Computed values

| crystal | symmetry | case | functional | remark | result | experimental value |
|---|---|---|---|---|---|---|
| hafnium oxide (HfO$_2$) | Pca2$_1$, no. 29 | - | LDA | doubtful: it includes the strain energy of another functional's geometry | ΔH$_f$ -3.9 eV/atom | HfO2 (monoclinic, P21/c): formation enthalpy = -1113 kJ/mol (298 K) |
| Ge$_3$SSe$_3$Sn | Pm, no. 6 | - | LDA | doubtful: it includes the strain energy of another functional's geometry | ΔH$_f$ -0.3 eV/atom | - |
| Hg4S2SeTe | P3m1 | - | PET-OMat-S (machine-learned potential) | - | cell volume per atom 30 Å³/atom | - |
| tantalum nitride (TaN) | I4$_1$md, no. 109 | under biaxial strain of +2% in the (001) plane | PBEsol | - | cell volume per atom 11 Å³/atom | unstrained TaN (P6/mmm): volume = 11.28 Å³/atom (diffraction) |